HSE06 predicts that Sr3GaN3 (space group P63/m, No. 176) has a calculated direct gap E_g^dir of 1.54 eV and a calculated band gap including spin-orbit coupling of 1.43 eV.

HSE06 predicts that La2BiCuS5 (space group Pnma) has a calculated direct gap E_g^dir of 1.70 eV and a calculated band gap including spin-orbit coupling of 1.59 eV.

HSEsol predicts that titanyl sulfate (space group Pnma, No. 62) has a calculated direct gap E_g^dir of 3.78 eV, a ρ_calc of 2.83 g/cc and an energy relative to competing phases of -38 meV/atom. When TiO(SO4) (orthorhombic, Pmn21) is measured, the density is 2.96 g/cm³.

HSE06 gives ZnIn2Te4 (space group I-4) a calculated direct gap E_g^dir of 1.73 eV and a calculated band gap including spin-orbit coupling of 1.42 eV. In the lab, it shows a smallest direct gap of 1.87 eV (reflectivity) and a band gap of 1.4 eV (indirect, photoconductivity).

HSE06 predicts that Nb2MoO6 (space group P42/mnm, No. 136) has a calculated direct gap E_g^dir of 0.90 eV.

r²SCANh gives MnTaO4 (space group P-1, No. 2) a calculated direct gap E_g^dir of 2.39 eV, a ρ_calc of 7.59 g/cc and an energy relative to competing phases of -9 meV/atom.

HSE06 predicts that tetragonal Sr2MgTeO6 has a calculated direct gap E_g^dir of 4.64 eV.

HSEsol gives magnesium niobate (space group Pbcn, No. 60) a calculated direct gap E_g^dir of 5.30 eV, a ρ_calc of 5.11 g/cc and an energy relative to competing phases of -53 meV/atom. In the lab, MgNb2O6 (Pbcn) shows an optical gap of 4.2 eV (single crystal, 15 K, optical absorption edge) and a density of 4.99 g/cm³ (magnocolumbite).

HSE06 gives LaGeSbO6 (space group P312, No. 149) a calculated direct gap E_g^dir of 5.80 eV, a calculated band gap including spin-orbit coupling of 5.61 eV, a ρ_calc of 6.00 g/cc and an energy relative to competing phases of -42 meV/atom.

HSE06 gives Ta2As4O11 (space group P-1) a calculated direct gap E_g^dir of 4.45 eV.

r²SCANh gives Ca3Bi2Ge3O12 (space group Ia-3d, No. 230) a calculated direct gap E_g^dir of 4.06 eV, a calculated band gap including spin-orbit coupling of 3.57 eV, a ρ_calc of 5.80 g/cc and an energy relative to competing phases of 41 meV/atom.

HSE06 predicts that Lu2SeS2 (space group Immm, No. 71) has a calculated direct gap E_g^dir of 3.23 eV and a calculated band gap including spin-orbit coupling of 2.54 eV.